First-principles data

molybdenum phosphide in P-6m2, no. 187 (biaxial ε∥ = -1.5%, (11-20) plane) was studied in PET-OMat-S (machine-learned potential), where its lowest zone-center optical phonon frequency (negative if imaginary) equals 390.2 cm-1. AsCl3Mg3 in Pm-3m, no. 221 was studied in PBEsol, where its volume equals 21 Å^3/atom. Within SCAN0, lithium sodium sulfate in I-4, no. 82 (lattice fixed to that of NaLiSeO4) is found to have a theoretical lowest direct bandgap of 8.344 eV. scandium tantalate in C2/c, no. 15 was studied in HSE03, where its theoretical lowest direct bandgap equals 5.334 eV. KTlI2 in R3m was studied in HSE06, where its theoretical lowest direct bandgap equals 3.630 eV, its directionally averaged hole effective mass (harmonic mean) equals 1.244 m₀, its shear modulus (VRH average) equals 5.32 GPa, its Young's modulus E in the Hill approximation equals 13.95 GPa, its elastic constant C11 equals 16.88 GPa and its elastic constant C12 equals 8.50 GPa. Within SevenNet-l3i5 (machine-learned potential), F6HfSr in Fm-3m, no. 225 (remark: without LO-TO splitting) is found to have a top zone-centre optical mode of 621 cm-1. Within r2SCAN, Ag2K2SeTe in P-6m2, no. 187 (remark: doubtful) is found to have a c of 9.353 Å. CsO3RbSn2 in R-3m, no. 166 (biaxial ε∥ = -1.6%, (10-10) plane) was studied in SCAN+rVV10, where its E(ε) − E(0) equals 2.844 meV per atom and its average in-plane stress (σxx + σyy)/2 (tensile > 0) equals -1.082 GPa. Within HSE03, Ti2N in P-3m1 (+1.2% shear strain between [11-20] and [1-100]) is found to have a theoretical energy gap of 0.0 eV. Within r2SCAN, MgO4Ru in Pnc2, no. 30 (biaxial ε∥ = +0.8%, (001) plane) is found to have an a-axis lattice constant of 5.070 Å, a unit-cell parameter b of 4.531 Å, a c of 5.517 Å, a calculated density of 4.962 g/cm^3, a mean nearest-neighbor separation of 1.884 Å and a shortest Mg nearest-neighbour distance of 2.018 Å. Within PBEsol, MgO2S6Zn7 in P3m1, no. 156 is found to have an elastic constant C33 of 161.6 GPa, an elastic constant C44 of 27.74 GPa, a maximum zone-centre vibrational frequency of the computational cell of 529.3 cm-1, a ΔE_mix vs. P3m1 MgZn7O8 and P3m1 MgZn7S8 of 49.49 meV per atom, a νH of 0.333 and a longitudinal wave velocity of the polycrystalline aggregate of 5.560 km s⁻¹. LaNi2Ti in Amm2, no. 38 was studied in r2SCAN (remark: doubtful: the average over energy may be far from the value at the Fermi level itself, and can even change the other way), where its electronic DOS in a window of about ±0.2 eV centered on the Fermi energy equals 0.952 states/eV per atom. Within PBEsol, Mg3Er in Fm-3m is found to have a total magnetic moment per atom of 0.6 Bohr magnetons per atom. Within PBEsol, Ra2SrWO6 in C2/m is found to have a formation enthalpy of -2.8 eV atom⁻¹. Experiment gives KSi (P-43n) a volume of 31.40 Å³/atom (293 K, diffraction). potassium silicide in P3m1, no. 156 was studied in vdW-DF, where its volume equals 35 Å^3/atom. Al3Co2Cu in P4/mmm, no. 123 was studied in HSE06, where its theoretical energy gap equals 0.0 eV. C2GeSi5 in P3m1, no. 156 was studied in MACE-MPA-0 (machine-learned potential) (remark: without LO-TO splitting), where its top zone-centre optical mode equals 622 cm-1. Within PBEsol, BeZn2S3 in Imm2 is found to have a theoretical energy gap of 2.9 eV. ScPtPdIn in F-43m (-3.6% biaxial strain in the (111) plane, other dimensions held) was studied in r2SCAN, where its electronic DOS in a window of about ±0.2 eV centered on the Fermi energy equals 0.427 states/eV per atom, its average Fermi velocity equals 7.114 10⁵ m/s, its E(ε) − E(0) equals 53.84 meV per atom and its average in-plane stress (σxx + σyy)/2 (tensile > 0) equals -15.11 GPa. Within PET-OMat-S (machine-learned potential), Au3KNa2PSb in R3m, no. 160 (+1.6% biaxial strain in (0001), no Poisson relaxation) is found to have an E(ε) − E(0) of 2.228 meV per atom and an average in-plane stress (σxx + σyy)/2 (tensile > 0) of 0.827 GPa. Al3As2BN2 in Cm, no. 8 was studied in HSE06, where its theoretical lowest direct bandgap equals 0.648 eV. Within HSE12s, Cu6InMg2Sc3 in Immm, no. 71 is found to have a theoretical energy gap of 0.0 eV. C2SiTi in P6_3mc, no. 186 was studied in PET-OMat-S (machine-learned potential), where its elastic constant C44 equals 57.61 GPa, its νH equals 0.307, its longitudinal wave velocity of the polycrystalline aggregate equals 9.053 km s⁻¹, its speed of sound (shear waves, polycrystal) equals 4.781 km s⁻¹ and its θD from the mean sound velocity equals 697.0 K. Experiment gives unstrained AuTa3 (A15, Pm-3n) a band gap of 0 eV (a metal, no gap). Within HSE06, A15 AuTa3 in Pm-3n, no. 223 (biaxial ε∥ = -1%, (001) plane) is found to have a theoretical energy gap of 0.0 eV. Within r2SCAN, Au2Ga2SeTe3 in C2, no. 5 (biaxial ε∥ = -1.2%, (001) plane) is found to have an E(ε) − E(0) of 1.922 meV per atom and an average in-plane stress (σxx + σyy)/2 (tensile > 0) of -0.903 GPa. Within SevenNet-0+D3(BJ) (machine-learned potential), chalcopyrite Sb2SiZn (biaxial ε∥ = +1%, (100) plane) is found to have an E(ε) − E(0) of 0.438 meV per atom and an average in-plane stress (σxx + σyy)/2 (tensile > 0) of 0.267 GPa. PbSnSSe in R3m (+2.4% biaxial strain in the (0001) plane, other dimensions held) was studied in PET-OMat-S (machine-learned potential), where its lowest zone-center optical phonon frequency (negative if imaginary) equals -39.05 cm-1. FeNi2Te4 in C2/m, no. 12 (biaxial ε∥ = +2%, (001) plane) was studied in PBEsol (remark: without LO-TO splitting), where its top zone-centre optical mode equals 206 cm-1. Within rVV10, HfTeSe in C2/m is found to have a lowest zone-center optical phonon frequency (negative if imaginary) of 52.32 cm-1. Within LDA (VWN), RuRh4Ti5 in P4/mmm is found to have an electronic DOS in a window of about ±0.2 eV centered on the Fermi energy of 1.217 states/eV per atom. S3Se3Sn2Ti in R3, no. 146 was studied in rVV10, where its formation enthalpy equals -0.6 eV atom⁻¹. Cl2Fr2K2O in I4/mmm, no. 139 was studied in HSE06, where its calculated density equals 4.120 g/cm^3, its mean nearest-neighbor separation equals 2.905 Å, its a-axis lattice constant equals 5.241 Å, its c equals 17.94 Å and its mean bond length at the Cl site for 9-fold coordination equals 3.633 Å.